With DFT-PBEsol, we obtain for cubic Mg₄HfSiO₈ (F4̄3m) a Hill-averaged shear modulus G_H of 70.89 GPa, an isotropic Young's modulus in the Voigt–Reuss–Hill (VRH) scheme of 184.7 GPa, an elastic stiffness c11 of 235.1 GPa, an elastic stiffness c12 of 116.7 GPa and an elastic stiffness c44 of 79.92 GPa. Calculations on hexagonal Mo₄AlC₃ (P6₃/mmc) with DFT-r2SCAN yield a unit cell dimension a of 3.099 Å, a c-axis length of 23.31 Å, a crystallographic density D_x of 7.656 g cm⁻³, a nearest-neighbor distance averaged over all atoms of 2.211 Å, a min. C–1NN distance of 2.058 Å and a d_max from C to its first coordination shell of 2.219 Å. Calculations on trigonal TiNbAlC (P3̄m1) (P-3m1 order with 17% unlike pairs) with DFT (LDA) yield an electronic density of states near the Fermi level (within about 0.4 eV) of 0.371 states/eV per atom. As measured, VN (Fm-3m) has a volume of 8.77 Å³/atom (diffraction). With CHGNet 0.3.0 (machine-learned potential), we obtain for cubic vanadium nitride (remark: doubtful: the cell's symmetry or starting geometry may have kept it from a lower structure) a volume of 8.8 Å^3/atom. Calculations on In3GaO6 (R3) (+1.5% biaxial strain in the (0001) plane, other dimensions held) with DFT-PBEsol (remark: doubtful) yield a hole effective mass m_h* harmonically averaged over directions of 3.050 m₀. With PET-OMat-S (machine-learned potential), we obtain for TaNbP4 (Cm) a volume of 16.2 Å^3/atom. Experiment gives CsPbCl3 (cubic perovskite, Pm-3m) a density of 4.168 g/cm³ (323 K, X-ray). Calculations on orthorhombic CsPbCl₃ (cesium lead chloride) (Amm2) with DFT-PBEsol yield a crystallographic density D_x of 4.322 g cm⁻³, a nearest-neighbor distance averaged over all atoms of 2.969 Å, a unit cell dimension a of 5.686 Å, a b of 10.98 Å, a c-axis length of 10.98 Å and a shortest Pb–X distance (X any atom) of 2.833 Å. Measurements on unstrained Ga2O3 (C2/m) find a volume of 10.44 Å³/atom (273 K, diffraction). Calculations on alpha-Ga2O3 (R-3c) (+2.4% uniaxial strain along [0001]) with GFN1-xTB (tight binding) yield a volume of 10.6 Å^3/atom. With WC, we obtain for trigonal AlBP₂ (P3m1) an E_form of -0.22 eV per atom. Calculations on monoclinic HfSi₇C₈ (Pm) with DFT-r2SCAN yield a CBM effective mass of 0.43 m₀. Calculations on a 2D sheet of AsSbSeTe₂ (+3% biaxial strain in its plane) with MACE-MPA-0 (machine-learned potential) (remark: without LO-TO splitting) yield a highest phonon wavenumber at q = 0 (without LO–TO splitting) of 193 cm⁻¹. With RPBE, we obtain for cubic KCdF₃ (potassium cadmium fluoride) (Pm3̄m) (on the lattice of KZnF3) (remark: doubtful) a hole effective mass m_h* harmonically averaged over directions of 0.922 m₀. In experiments on unstrained LuNi2B2C (I4/mmm), the band gap is 0 eV (a metal, no gap). Calculations on tetragonal LuNi₂B₂C (lutetium nickel borocarbide) (I4/mmm) (+1.5% uniaxial strain along [110], other dimensions held) with rev-vdW-DF2 yield a calculated electronic band gap of 0.00 eV. Calculations on tetragonal Pb₂SnTiO₆ (P4mm) with DFT-PBE yield an E_form of -1.83 eV per atom. Calculations on orthorhombic AlB₂N₃ (Cmc2₁) with HSE06@PBE yield a calculated electronic band gap of 5.82 eV. With DFT-PBEsol, we obtain for tetragonal ZrCuPb₂ (P4/nmm) a crystallographic density D_x of 11.17 g cm⁻³, a nearest-neighbor distance averaged over all atoms of 2.865 Å, a unit cell dimension a of 4.313 Å, a c-axis length of 9.096 Å and an average first-shell bond length around the Pb site of 3.001 Å. Calculations on tetragonal LuSi₂NbO₈ (I4̄m2) (+2.4% biaxial strain in the (100) plane) with DFT-PBEsol yield a hole effective mass m_h* harmonically averaged over directions of 2.548 m₀, a strain-induced change in total energy of 18.51 meV atom⁻¹ and a ⟨σ_∥⟩ (tension positive) of 11.34 GPa. With WC, we obtain for vacancy-ordered double perovskite cesium chloroplatinate (+1.5% biaxial strain in the (001) plane, other dimensions held) a CBM effective mass of 0.91 m₀. With DFT-PBEsol, we obtain for MnTi2SnO6 (R3) (+2% biaxial strain in the (0001) plane, other dimensions held) a nearest-neighbor distance averaged over all atoms of 1.969 Å, a min. Ti–1NN distance of 1.864 Å and a d_max from Ti to its first coordination shell of 2.135 Å. Calculations on MoSi2C3 (P63mc) with PET-OMat-S (machine-learned potential) yield an elastic stiffness c44 of 68.40 GPa. With RPBE, we obtain for rhombohedral Ti₈C₅ (R3̄m) (-2.4% biaxial strain in the (0001) plane) an electronic density of states near the Fermi level (within about 0.4 eV) of 0.508 states/eV per atom. With rev-vdW-DF2, we obtain for trigonal WSn₃S₃Se₅ (P3m1) an E_form of -0.33 eV per atom. Calculations on triclinic SnSi₃O₈ (P1) (on the lattice of Si3GeO8) with PBE0@PBE yield a calculated lowest direct bandgap of 6.566 eV. Calculations on Ti3CrN4 (C2/m) with optB86b-vdW yield a magnetic moment per atom of 0.13 μB per atom. With DFT-PBEsol, we obtain for trigonal MgZn₃O₄ (P3m1) (+4.5% uniaxial strain along [0001], other dimensions held) a softest optical mode frequency at q = 0 (negative if unstable) of 76.28 cm⁻¹. With DFT-r2SCAN, we obtain for hexagonal MoC (molybdenum monocarbide) (P6₃/mmc) (on the lattice of MoN) a nearest-neighbor distance averaged over all atoms of 2.178 Å and an avg. NN distance at the C site (6 neighbors) of 2.178 Å. With r²SCAN+D3(BJ), we obtain for trigonal HfTiS₄ (P3̄m1) (+2% biaxial strain in the (0001) plane, other dimensions held) a strain-induced change in total energy of 8.602 meV atom⁻¹ and a ⟨σ_∥⟩ (tension positive) of 3.411 GPa. With GFN1-xTB (tight binding), we obtain for rhombohedral Ga₃AlO₆ (R3) (+2% biaxial strain in the (0001) plane, other dimensions held) a strain-induced change in total energy of 8.842 meV atom⁻¹ and a ⟨σ_∥⟩ (tension positive) of 6.547 GPa. With DFT-PBE, we obtain for LaTiAl2O6 (P-3m1) an electronic density of states near the Fermi level (within about 0.2 eV) of 0.366 states/eV per atom, a spin polarisation near the Fermi level of 99.83 % and a largest atomic spin magnetic moment of 0.890 μB. With DFT-PBEsol, we obtain for a sheet of Sn3S4Se2 (+0.75% uniaxial strain in its plane, at right angles to a shortest lattice vector) a resulting in-plane strain in the transverse direction of -0.172 %. Calculations on orthorhombic IrFe₃ (Cmmm) (at 4 GPa) with vdW-DF-cx yield an electronic density of states near the Fermi level (within about 0.2 eV) of 0.956 states/eV per atom, an average band velocity magnitude at E_F of 3.158 10⁵ m/s, a spin polarisation near the Fermi level of -7.47 % and a largest atomic spin magnetic moment of 2.670 μB. Calculations on Cd6SSe5 (P3m1) with GLLB-SC yield a calculated lowest direct bandgap of 1.421 eV.